First-principles data

HSE predicts that TiP2Se3S3 in R3 has a computed Eg of 2.05 eV. r²SCAN gives tetragonal KO3 in I4/mcm a density ρ of 2.21 g/cm3, a formation energy with respect to competing phases of 45 meV per atom and an atomization energy per atom of 3.01 eV/atom. r²SCAN predicts that tetragonal CuK2Te4Zn in I-4m2 has a V/N of 30.5 Å3/atom. r2SCAN+rVV10 predicts that orthorhombic BiIO2Sr in Cmcm has a magnetic moment of 0.00 Bohr magnetons per atom. GGA-PBE predicts that orthorhombic BHZr in Cmcm has a V/N of 9.9 Å3/atom. r2SCAN+D4 predicts that (NS2Cl2)2(S2O6) in P-1 has a density ρ of 2.10 g/cm3 and a formation energy with respect to competing phases of 190 meV per atom. HSE predicts that monoclinic AlN3SiSr in Cc has a computed min. direct gap of 4.73 eV. r²SCAN predicts that monoclinic BaLu2O4 in P21/m has a magnetic moment of 0.00 Bohr magnetons per atom. r²SCAN predicts that Li3BiO3 in R-3 has an enthalpy of formation of -1.75 eV/atom. r2SCAN+U predicts that rhombohedral CoF6W in R-3 has a density ρ of 5.59 g/cm3 and a formation energy with respect to competing phases of -44 meV per atom. r²SCAN predicts that tetragonal Mn2NaO4 in P4122 has a computed min. direct gap of 0.83 eV. GGA-PBE gives cubic LaNi3O4 in Pm-3n a largest local moment of 0.87 μ_B, a volume magnetization μ0M of 0.07 T, an unsigned degree of spin polarisation at EF of 15 % and a lowest energy among non-FM spin configurations, referenced to FM of 9 meV per magnetic atom. r²SCAN predicts that RbLi2ScSb2 in P-3m1 has a magnetic moment of 0.00 Bohr magnetons per atom. r2SCAN+rVV10 predicts that trigonal CdPbPo2 in P3m1 has a bulk elastic modulus of 34 GPa. r²SCAN gives monoclinic LiO3Os in C2/m a V/N of 11.3 Å3/atom. GGA-PBE predicts that HfIr in Cmcm has a density ρ of 17.01 g/cm3, a formation energy with respect to competing phases of 48 meV per atom, an atomization energy per atom of 7.77 eV/atom and a density of states at the Fermi level of 0.55 per eV per atom. When CuKSe (P63/mmc) is measured, the volume is 24.06 Å³/atom (diffraction). r2SCANh predicts that hexagonal CuKSe in P63/mmc has a V/N of 24.1 Å3/atom. r²SCAN gives triclinic As2Cu3O8 in P-1 a maximum spin polarization of the current over all directions of 0.0 %, a largest altermagnetic band splitting of 0.00 eV and a mean altermagnetic spin-splitting energy ⟨ΔE⟩ of 0.000 eV. HSE gives rhombohedral Cd2SbTe4Tl in R-3m a computed min. direct gap of 1.15 eV. GGA-PBE gives monoclinic B4CN4 in Cm a V/N of 11.8 Å3/atom. GGA-PBE gives tetragonal CeO4Sr2 in I4/mmm a V/N of 18.0 Å3/atom. r2SCAN+rVV10 predicts that trigonal AgBr2Cs in P3221 has a bulk elastic modulus of 12 GPa. r²SCAN gives NaNi2FeO6 in Cmcm a density ρ of 4.14 g/cm3, a formation energy with respect to competing phases of 42 meV per atom, an atomization energy per atom of 4.48 eV/atom and a density of states at the Fermi level of 0.36 per eV per atom. r²SCAN predicts that rhombohedral Ca3F4Mn2N2 in R-3m has a computed Eg of 1.23 eV.